1. Eu1 Pb1 S2 (P4/mmm): r2SCAN+rVV10 volume 25.8 A^3/atom
2. (H3O)Br·H2O (Pmc21): r2SCAN+rVV10 volume 10.9 A^3/atom
3. Hg2 Se4 Sn1 (Pmn2₁): r2SCAN+rVV10 volume 28.6 A^3/atom; vs expt.: Hg2 Se4 Sn1 (I-4): volume = 27.55 Å³/atom (diffraction)
4. As1 H3 O4 (P1), no spin: r2SCAN+rVV10 volume 8.7 A^3/atom